DFT results

1. half-Heusler ZrCoBi: DFT-PBEsol average volume per atom 19.3 A^3/atom
2. PtS (P42/mmc), -1.5% uniaxial strain along [001]: DFT (r2SCAN) a-axis lattice constant 3.521 Å, c-axis lattice parameter 6.020 Å, density 10.11 g/cm^3, average nearest-neighbor distance 2.316 Å, min. S–1NN distance 2.316 Å, first-shell S bond distance (max.) 2.316 Å; vs experimental value: unstrained PtS (cooperite, tetragonal, P42/mmc): density = 10.04 g/cm³; unstrained PtS (tetragonal, B17, P42/mmc): a = 3.469, c = 6.109 Å
3. fcc Cu, -1.6% (001) biaxial strain: GFN1-xTB (tight binding) average volume per atom 13.8 A^3/atom; vs experimental value: unstrained Cu (Fm-3m): volume = 11.81 Å³/atom (diffraction)
4. ZnSiN2 (P3m1), pressurized to 4.5 GPa: DFT (LDA) computed Eg^dir 0.972 eV
5. MoP (P-6m2), at 8 GPa: DFT-PBEsol relative volume change -3.143 %
6. fcc Pd, pressurized to 8 GPa: DFT (r2SCAN) bulk resistivity at room temperature 8.2 micro-ohm cm; vs experimental value: Pd (fcc, Fm-3m) at ambient pressure: resistivity = 10.2 μΩ cm (298 K)
7. fcc Al: DFT-PBEsol single-crystal elastic constant C44 39.72 GPa, νH 0.313, longitudinal sound speed in the polycrystalline material 6.855 km/s, transverse sound velocity vt of the polycrystalline aggregate 3.576 km/s, Debye temperature (elastic) 470.9 K; vs experimental value: C44 = 28.3 GPa (at room temperature, on a single crystal), Poisson's ratio = 0.34 (face-centered cubic), longitudinal speed of sound = 6.32 km/s (at 5 MHz), transverse speed of sound = 3100 m/s (fcc, 293 K), Debye temperature = 428 K (low-temperature value)
8. sphalerite ZnTe, -0.5% (111) biaxial strain: DFT-PBEsol Voigt–Reuss–Hill shear modulus 24.22 GPa, E_VRH 63.19 GPa, ΔE vs. the undeformed cell 0.813 meV/atom, νH 0.304, longitudinal sound speed in the polycrystalline material 3.860 km/s; vs experimental value: unstrained ZnTe (F-43m): shear modulus = 23.4 GPa, Young's modulus = 61.1 GPa, Poisson's ratio = 0.3, longitudinal speed of sound = 3.8 km/s (298 K)
9. rock-salt BaTe: DFT (LDA) (remark: without LO-TO splitting) top zone-centre optical mode 100 1/cm
10. strontium mercury oxide (SrHgO2) (R-3m), under biaxial strain of +1.5% in the (0001) plane, other dimensions fixed: DFT (r2SCAN) ΔE vs. the undeformed cell 2.653 meV/atom, half-trace of the in-plane stress tensor (compression negative) 1.591 GPa
11. zinc-blende CdSe: DFT-PBEsol a-axis lattice constant 6.082 Å, density 5.650 g/cm^3, average nearest-neighbor distance 2.634 Å, min. Se–1NN distance 2.634 Å, first-shell Se bond distance (max.) 2.634 Å; vs experimental value: a = 6.052 Å (cubic), density = 5.66 g/cm³ (zinc blende)
12. ordered Cd0.5Zn0.5Se (P3m1): PET-OMAD-S (machine-learned potential) formation energy from the elements -0.59 eV atom⁻¹